C10H8Cl2CuN2 (C2/c): theory against experiment

Volume: calculated: r²SCAN+rVV10 10.71 Å³/atom | measured: 11.10 Å³/atom (293 K, diffraction)